Simulation summary

1. tetragonal ordered InSb₀.₅P₀.₅ in #122: r²SCAN+rVV10 formation enthalpy -0.26 eV atom⁻¹
2. B2 HfCo in #221: r²SCAN formation enthalpy -0.41 eV atom⁻¹; vs observed: formation enthalpy = -95 kJ/mol (experimental value quoted from Guo and Kleppa)
3. cubic Ca₆Sn₂O in #225: r²SCAN formation enthalpy -1.23 eV atom⁻¹
4. trigonal Rh₇Ir₂ in #162: r²SCAN formation enthalpy -0.02 eV atom⁻¹
5. monoclinic Ga₂Si₂O₇ in #12: r²SCAN formation enthalpy -2.54 eV atom⁻¹
6. Ba3Bi2TeO9 in P-3c1: r²SCAN formation enthalpy -2.10 eV atom⁻¹
7. D03 Fe₃Ga: r²SCAN formation enthalpy -0.06 eV atom⁻¹
8. cubic CuSc₂Se₄ in #227: r²SCAN formation enthalpy -1.41 eV atom⁻¹